- tetragonal TiPdSi (P4/nmm): optB88-vdW density of electronic states g(E) within roughly 0.2 eV on either side of the Fermi level 0.724 states/eV per atom
- tetragonal Na$_2$MgZnAs$_2$ (P$\bar{4}$m2): DFT-PBEsol modulus of rigidity (Hill average) 23.36 GPa, Young's modulus (Voigt–Reuss–Hill average) 58.45 GPa, ω$_{max}$(Γ) of the simulation cell 306.2 cm⁻¹, NaMgAs–NaZnAs mixing energy (P4/nmm endmembers as reference) -8.689 meV/atom, VRH Poisson's ratio 0.251, polycrystalline longitudinal sound velocity 4.337 km s⁻¹
- orthorhombic silicon carbide (SiC) (Cmmm), applied [010]–[100] shear of +6.75%: GFN1-xTB (tight binding) E$_{strain}$ 2.981 meV/atom, shear stress τ 0.951 GPa
- hcp rhenium (P6$_3$/mmc), biaxially strained by +3% in the (10$\bar{1}$0) plane, cell otherwise fixed: DFT-PBEsol lowest zone-center optical phonon frequency (negative if imaginary) -40.08 cm⁻¹
- rhombohedral AlVC$_2$ (R$\bar{3}$m), in the AlNbC$_2$ lattice: DFT-r2SCAN density of electronic states g(E) within roughly 0.2 eV on either side of the Fermi level 0.251 states/eV per atom, mean magnitude of the group velocity on the Fermi surface 4.782 10⁵ m/s, Drude plasma energy ħω_p averaged over directions 3.972 eV, Drude plasma frequency for light polarized in the basal plane 3.977 eV, intraband plasma energy for polarisation parallel to the c axis 3.960 eV, ρ × λ (directional average) 16.61 10⁻¹⁶ Ω m²
- trigonal Ag$_2$CuTi (P3m1): DFT-PBEsol formation energy from the elements 0.08 eV per atom
- cubic potassium fluoride (KF) (Fm$\bar{3}$m): DFT-PBEsol unit-cell edge length a 5.292 Å, density 2.604 g cm⁻³, average nearest-neighbour interatomic distance 2.646 Å, average bond length from F to its 6 closest atoms 2.646 Å; vs experimental value: a = 5.33 Å (sodium chloride structure, 298 K), density 2.48 g/cm³ (cubic, 298 K)
- rock-salt lithium chloride (Fm$\bar{3}$m): GW (G0W0@PBE) calculated direct band gap 9.182 eV; vs experimental value: band gap 9.4 eV (NaCl structure)
- cubic TiGa (Pm$\bar{3}$m): DFT-r2SCAN density of electronic states g(E) within roughly 0.2 eV on either side of the Fermi level 1.088 states/eV per atom, mean magnitude of the group velocity on the Fermi surface 2.997 10⁵ m/s, Drude plasma energy ħω_p averaged over directions 4.925 eV, ρ × λ (directional average) 8.001 10⁻¹⁶ Ω m²
- tetragonal RhNiAl$_2$ (P4/mmm): SCAN density of electronic states g(E) within roughly 0.2 eV on either side of the Fermi level 0.398 states/eV per atom, mean magnitude of the group velocity on the Fermi surface 4.973 10⁵ m/s
- orthorhombic boron nitride (BN) (Fmm2): GFN1-xTB (tight binding) energy relative to zinc blende 116.5 meV/atom
- hexagonal niobium diboride: PET-OMAD-S (machine-learned potential) atomic volume 9.1 A^3/atom
- L12 lanthanum tristannide (Pm$\bar{3}$m): DFT-PBE atomic volume 27.9 A^3/atom; vs experimental value: volume 27.34 Å³/atom (diffraction)
- L10 titanium aluminide, (001) plane strained biaxially by +3%: optB88-vdW density of electronic states g(E) within roughly 0.2 eV on either side of the Fermi level 0.938 states/eV per atom, mean magnitude of the group velocity on the Fermi surface 3.562 10⁵ m/s, Drude plasma energy ħω_p averaged over directions 4.648 eV, Drude plasma frequency for light polarized in the basal plane 4.865 eV, intraband plasma energy for polarisation parallel to the c axis 4.179 eV, ρ × λ (directional average) 9.166 10⁻¹⁶ Ω m²
- rhombohedral antimony (R$\bar{3}$m): DFT-PBEsol (remark: without LO-TO splitting) highest-frequency Γ mode without LO–TO splitting 139 cm⁻¹; vs experimental value: highest zone-centre phonon 150 cm⁻¹ (at room temperature, by Raman spectroscopy, on crystalline antimony of 99.999% purity)
- antifluorite sodium telluride, at 1.5 GPa: DFT (LDA) atomic volume 28.5 A^3/atom; vs experimental value: Na2Te (Fm-3m) at ambient pressure: volume 32.42 Å³/atom (diffraction)
- rhombohedral ScInN$_2$ (R3m): DFT-PBEsol unit-cell edge length a 3.487 Å, c-axis lattice parameter 16.88 Å, density 5.264 g cm⁻³, average nearest-neighbour interatomic distance 2.102 Å, minimum first-shell distance around N 2.074 Å, longest N–X distance (X = first-shell neighbor) 2.170 Å
- hexagonal indium nitride, (0001) plane strained biaxially by +3%: GFN1-xTB (tight binding) E$_{strain}$ 12.46 meV/atom, direction-averaged in-plane stress σ$_{ip}$ (positive for tension) 3.700 GPa
- rock-salt cadmium oxide: DFT-PBEsol polycrystalline longitudinal sound velocity 5.063 km s⁻¹, transverse acoustic velocity v$_T$ in polycrystalline form 2.426 km s⁻¹, elastic Debye temperature θ$_D$ 345.4 K; vs experimental value: Debye temperature 415 K (cubic)
- KInSe2 (I4/mcm): DFT (LDA) atomic volume 25.9 A^3/atom; vs experimental value: KInSe2 (C2/c): volume 31.17 Å³/atom (diffraction)
- rhombohedral HgZnSe$_2$ (R3m): DFT-PBEsol density 6.883 g cm⁻³, average nearest-neighbour interatomic distance 2.499 Å, unit-cell edge length a 4.154 Å, c-axis lattice parameter 20.53 Å, mean bond length between the Hg site and its 4 nearest neighbours 2.627 Å
- hexagonal La2O2S (P-3m1), at 2 GPa: DFT-PBEsol ΔV/V -1.770 %
- NaCl-type sodium bromide: DFT-HSE06 calculated E$_g$ 5.30 eV; vs experimental value: band gap 7.7 eV (single crystal)
- tetragonal Ti$_4$CN$_3$ (P4/mmm): PET-OMAD-S (machine-learned potential) lowest zone-center optical phonon frequency (negative if imaginary) 190.3 cm⁻¹
- trigonal HfSiC$_2$ (P3m1), uniaxially strained by -2.4% along [1$\bar{1}$00]: DFT-r2SCAN m$_e$* 0.35 m0
- A15 Nb$_3$Ir: DFT-PBEsol formation energy from the elements -0.43 eV per atom
- RhAgCu2 (P4/mmm), on the lattice of NiAgCu2: DFT-PBEsol calculated E$_g$ 0.00 eV
- NaCl-type magnesium selenide: PBEsol+D3 harmonic average of the effective mass of holes over crystal directions 0.348 m0
- tetragonal In$_2$AlN$_3$ (I$\bar{4}$m2), uniaxially strained by +1.2% along [001]: PET-OMat-S (machine-learned potential) E$_{strain}$ 0.719 meV/atom, tension-positive uniaxial stress 1.359 GPa
- ZnSiN2 (R3m), +1.5% biaxial strain in the (0001) plane: SevenNet-l3i5+D3(BJ) (machine-learned potential) E$_{strain}$ 5.920 meV/atom, direction-averaged in-plane stress σ$_{ip}$ (positive for tension) 5.943 GPa
- AlB2-type TaB2 (P6/mmm): PET-MAD-S 1.6 (machine-learned potential) incompressibility 250 GPa; vs experimental value: bulk modulus 336.3 GPa (AlB2-type hexagonal, powder, equation of state from high-pressure X-ray diffraction)
- tetragonal TaAlRu$_2$ (P4/mmm): DFT-PBEsol elastic Debye temperature θ$_D$ 450.5 K